WC predicts that InZnY2 [P4/mmm] has a near-Fermi-level density of states (DOS, window half-width ≈ 0.2 eV) of 0.742 states/eV per atom and an average Fermi velocity of 3.145 10⁵ m/s.
GGA-PBEsol predicts that rock salt InN [Fm-3m] (ε_[110] = +1.5%, uniaxial) has a near-Fermi-level density of states (DOS, window half-width ≈ 0.2 eV) of 0.029 states/eV per atom, a strain energy of 2.301 meV per atom and an axial stress under uniaxial loading (tensile positive) of 3.873 GPa.
optB86b-vdW predicts that Mg3CaP2N6 [P1] has an average electron effective mass of 0.43 m0.
GGA-PBEsol predicts that Hg3Cd3S5Se [P3m1] has a frequency of the lowest Γ-point optical mode (negative values denote imaginary frequencies) of 18.42 cm^-1, a mean phonon thermal conductivity κ_ph at a temperature of 300 K of 1.385 W m⁻¹ K⁻¹, a phonon thermal conductivity perpendicular to the c-axis at 300 K of 1.734 W m⁻¹ K⁻¹ and an average κ_L at 300 K (isotopically pure) of 1.415 W m⁻¹ K⁻¹.
PET-OMAD-S+D3(BJ) (machine-learned potential) gives 21R-SiC [R3m] (+3.6% uniaxial strain along [1-100]) a volume of 10.4 Å³ per atom. In the lab, unstrained SiC (P3m1) shows a volume of 10.34 Å³/atom (diffraction).
GGA-PBEsol gives Al7P4As3 [R3] a K_0 of 80 GPa.
vdW-DF3-opt2 gives Y2AuCuGe2 [P3m1] a computed E_gap of 0.00 eV.
BEEF-vdW predicts that CsCl-type InLa [Pm-3m] has a near-Fermi-level density of states (DOS, window half-width ≈ 0.2 eV) of 0.617 states/eV per atom, an average Fermi velocity of 3.502 10⁵ m/s, a Drude plasma energy ħω_p averaged over directions of 3.041 eV and a direction-averaged resistivity scaling figure of merit (ρ_0λ) of 29.36 10⁻¹⁶ Ω m².
HSE predicts that Ni6Ga4AlIn [I4/mmm] has a volume of 12.5 Å³ per atom.
r²SCAN gives CuHg2BS4 [I-4] an average electron effective mass of 0.10 m0.
GGA-PBEsol gives Zn3CdSe3Te [Pmm2] a v_t (polycrystal) of 2.045 km s⁻¹ and a Debye characteristic temperature from elastic data of 233.0 K.
SevenNet-l3i5 (machine-learned potential) gives TaNbW3 [I4mm] a frequency of the lowest Γ-point optical mode (negative values denote imaginary frequencies) of 87.24 cm^-1.